First-principles data

| Crystal | Space group | Method | Volume [Å³ per atom] | experiment |
|---|---|---|---|---|
| Pd5TlSb | P4/mmm | r2SCAN | 17.6 | - |
| Ba3Ag2Al7 | R-3m | r2SCAN | 23.7 | - |
| lanthanum vanadate (LaVO4) | I41/a | r2SCAN | 13.5 | LaVO4 (P21/c): volume = 13.90 Å³/atom (293 K, diffraction) |
| ScRhBi | F-43m | r2SCAN | 21.9 | - |
| Ir7Pt | Fm-3m | r2SCAN | 14.3 | - |
| MoF3 | Pm-3m | r2SCAN+U | 17.4 | volume = 14.81 Å³/atom (diffraction) |
| C16H12Cl2OS | P21 | r2SCAN+rVV10 | 10.6 | - |
| BaHf4N6 | Cmcm | r2SCAN | 13.6 | - |
| Hf3Ir2Au3 | P-62m | r2SCAN | 18.3 | - |
| BaCu2V2O8 | P-1 | r2SCAN | 13.0 | BaCu2V2O8 (I-42d): volume = 12.72 Å³/atom (diffraction) |
| Cs3LiPu2Cl9 | P-3m1 | r2SCAN+U | 32.0 | - |
| Rb4BiPa3O12 | Im-3m | r2SCAN | 16.4 | - |
| K3TcO2(CN)4 | P-1 | r2SCAN | 19.1 | volume = 18.93 Å³/atom (90 K, diffraction) |
| MnPt3Cu | Cmcm | r2SCAN | 14.3 | - |
| ScMn5Al7 | Imm2 | r2SCAN | 15.1 | - |
| Mg8Ag6Al | R-3 | r2SCAN | 20.3 | - |
| La3Au3Zn8 | Immm | r2SCAN | 19.7 | - |
| Tl2AgNp3S8 | Cm | r2SCAN+rVV10 | 28.2 | - |
| Ba2NiZn6 | P-3m1 | r2SCAN | 23.5 | - |
| ordered SrMg0.5Zn0.5Cu | Ibam | r2SCAN | 24.8 | - |
| HgGaAlTe4 | I-4 | r2SCAN+rVV10 | 32.0 | - |
| LaTaSe3 | C2/m | r2SCAN | 24.4 | - |
| C4H4Br2O4 | P21/c | r2SCAN+rVV10 | 12.5 | volume = 13.29 Å³/atom (173 K, diffraction) |
| yttrium fluorosulfide (YSF) | Pnma | r2SCAN | 20.5 | YSF (P63/mmc): volume = 19.88 Å³/atom (diffraction) |